1. tetragonal BaPd2CSe (space group P4mm, no. 99): DFT-PBEsol lattice constant a 3.865 Å, lattice constant c 6.302 Å, density 7.781 g/cm³, mean distance to the nearest neighbour 2.465 Å, shortest distance from Ba to its first shell of neighbours 3.188 Å, longest distance from Ba to its first shell of neighbours 3.330 Å
2. monoclinic ordered KTa0.5Nb0.5O3 (space group Pm, no. 6): DFT-PBEsol lattice constant a 4.006 Å, lattice constant b 3.980 Å, lattice constant c 7.996 Å, density 5.837 g/cm³, mean distance to the nearest neighbour 2.106 Å, β of the conventional cell 90.05 °
3. trigonal GaBNSb (space group P3m1, no. 156): DFT-PBEsol lattice constant a 3.446 Å, lattice constant c 5.833 Å, density 5.986 g/cm³, mean distance to the nearest neighbour 1.856 Å
4. triclinic ordered Sn0.25Ge0.25Si0.5O2 (space group P1, no. 1), (001) biaxial strain, ε = -1.5%: DFT-r2SCAN lattice constant a 5.049 Å, lattice constant b 5.129 Å, lattice constant c 9.099 Å, density 3.189 g/cm³, mean distance to the nearest neighbour 1.685 Å, shortest distance from Ge to its first shell of neighbours 1.740 Å
5. tetragonal ordered Sc0.8In0.2N (space group I4/mmm, no. 139), uniaxial strain ∥ [110]: +2%: DFT-PBEsol lattice constant a 3.210 Å, lattice constant c 22.55 Å, density 5.213 g/cm³, mean distance to the nearest neighbour 2.213 Å, shortest distance from Sc to its first shell of neighbours 2.188 Å, longest distance from Sc to its first shell of neighbours 2.298 Å
6. orthorhombic BaCaMnF6 (space group Aea2, no. 41): PBE+U lattice constant a 5.755 Å, lattice constant b 5.747 Å, lattice constant c 17.19 Å
7. monoclinic VW3MoC4N (space group Cm, no. 8): DFT-r2SCAN lattice constant a 12.27 Å, lattice constant b 2.890 Å, lattice constant c 5.733 Å, density 12.47 g/cm³, mean distance to the nearest neighbour 2.162 Å, β of the conventional cell 95.38 °
8. monoclinic Li2H2SbCl (space group Pm, no. 6), external pressure of 5 GPa: DFT-PBE lattice constant a 4.509 Å, lattice constant b 4.057 Å, lattice constant c 4.716 Å, density 3.337 g/cm³, mean distance to the nearest neighbour 1.962 Å, shortest distance from Sb to its first shell of neighbours 1.731 Å
9. Sn2ZrPtS4Se4, sheet, +3% uniaxial strain in its plane, at right angles to a shortest lattice vector: DFT-r2SCAN lattice constant a 7.337 Å, lattice constant b 13.31 Å, mean distance to the nearest neighbour 2.543 Å, height between the outermost atoms 3.250 Å, shortest distance from Se to its first shell of neighbours 2.536 Å, longest distance from Se to its first shell of neighbours 2.724 Å
10. trigonal ordered W0.375Mo0.625N (space group P3m1, no. 156), external pressure of 2 GPa: DFT-r2SCAN lattice constant a 2.845 Å, lattice constant c 22.94 Å, density 11.81 g/cm³, mean distance to the nearest neighbour 2.151 Å, shortest distance from W to its first shell of neighbours 2.122 Å, longest distance from W to its first shell of neighbours 2.253 Å
11. orthorhombic ordered Hf0.5Zr0.5Si (space group Pmn21, no. 31): DFT-PBEsol lattice constant a 3.767 Å, lattice constant b 6.882 Å, lattice constant c 5.238 Å, density 7.968 g/cm³, mean distance to the nearest neighbour 2.578 Å
12. monoclinic ordered In0.625Ga0.375Te (space group C2, no. 5): DFT-PBEsol lattice constant a 11.60 Å, lattice constant b 6.979 Å, lattice constant c 11.70 Å, density 6.326 g/cm³, mean distance to the nearest neighbour 2.812 Å, β of the conventional cell 90.30 °
13. tetragonal Tl2Pb2CuO6 (space group I4/mmm, no. 139), external pressure of 5 GPa: DFT-PBE lattice constant a 3.773 Å, lattice constant c 22.76 Å, density 10.07 g/cm³, mean distance to the nearest neighbour 2.099 Å, shortest distance from O to its first shell of neighbours 1.886 Å, longest distance from O to its first shell of neighbours 2.075 Å
14. ScCoO3 (space group P4mm), at 3 GPa: DFT-PBEsol lattice constant a 3.389 Å, lattice constant c 4.618 Å, density 4.754 g/cm³, mean distance to the nearest neighbour 1.890 Å, mean distance from the Co site to its 6 nearest neighbours 1.985 Å
15. orthorhombic ordered Cd0.75Zn0.25Te0.5Se0.5 (space group Amm2, no. 38): DFT-r2SCAN lattice constant a 4.395 Å, lattice constant b 8.865 Å, lattice constant c 12.45 Å, density 5.587 g/cm³, mean distance to the nearest neighbour 2.630 Å, shortest distance from Cd to its first shell of neighbours 2.648 Å
16. Mn3TeO6 (space group R-3): DFT-r2SCAN (remark: not the ground state) lattice constant a 8.864 Å, lattice constant c 10.67 Å, density 5.332 g/cm³, mean distance to the nearest neighbour 1.983 Å, shortest distance from Mn to its first shell of neighbours 2.099 Å, longest distance from Mn to its first shell of neighbours 2.380 Å; vs measured: a = 8.867, c = 10.673 Å (rhombohedral, ceramic, hexagonal setting, diffraction), density 5.19 g/cm³ (Mg3TeO6 type, pycnometry)
17. MgSn2CdS4 (space group Cmmm), at 8 GPa: DFT-r2SCAN lattice constant a 7.685 Å, lattice constant b 10.79 Å, lattice constant c 3.807 Å, density 5.287 g/cm³, mean distance to the nearest neighbour 2.669 Å, shortest distance from Sn to its first shell of neighbours 2.698 Å
18. tetragonal Ta2Si (space group I4/mcm, no. 140): DFT-PBEsol lattice constant a 6.141 Å, lattice constant c 5.038 Å, density 13.63 g/cm³, mean distance to the nearest neighbour 2.587 Å; vs measured: a = 6.157, c = 5.04 Å (CuAl2 type), density 13.54 g/cm³ (X-ray)
19. NiCuSe2S2 (space group P2/m), +0.5% uniaxial strain along [001]: DFT-PBEsol lattice constant a 4.782 Å, lattice constant b 3.634 Å, lattice constant c 5.777 Å, density 5.695 g/cm³, mean distance to the nearest neighbour 2.292 Å, shortest distance from S to its first shell of neighbours 2.106 Å
20. 4H-ZnS: DFT-r2SCAN lattice constant a 3.810 Å, lattice constant c 12.47 Å, density 4.130 g/cm³, mean distance to the nearest neighbour 2.334 Å; vs measured: a = 3.82, c = 12.48 Å (4H); ZnS (phase not stated): density 4 g/cm³ (powder, typical pigment grade)
21. Dy4VGe3 (space group I4/mcm): DFT-PBE lattice constant a 11.18 Å, lattice constant c 5.568 Å
22. orthorhombic NdFe2BAs (space group Cmcm, no. 63): DFT-PBE lattice constant a 3.988 Å, lattice constant b 10.69 Å, lattice constant c 6.930 Å
23. hexagonal MoReS2Se2 (space group P-6m2, no. 187), (0001) biaxial strain, ε = +0.5%: r2SCAN+D3(BJ) lattice constant a 3.211 Å, lattice constant c 12.64 Å, density 7.422 g/cm³, mean distance to the nearest neighbour 2.465 Å, shortest distance from S to its first shell of neighbours 2.413 Å, longest distance from S to its first shell of neighbours 2.413 Å
24. orthorhombic LiVAsO5 (space group Pnma, no. 62), uniaxial strain ∥ [100]: -0.75%: DFT-PBE lattice constant a 7.631 Å, lattice constant b 6.539 Å, lattice constant c 7.579 Å, density 3.738 g/cm³, mean distance to the nearest neighbour 1.743 Å, shortest distance from Li to its first shell of neighbours 2.046 Å; vs measured: LiVAsO5 (Pnma): a = 7.592, b = 6.471, c = 7.422 Å (diffraction, on the paper's own axes)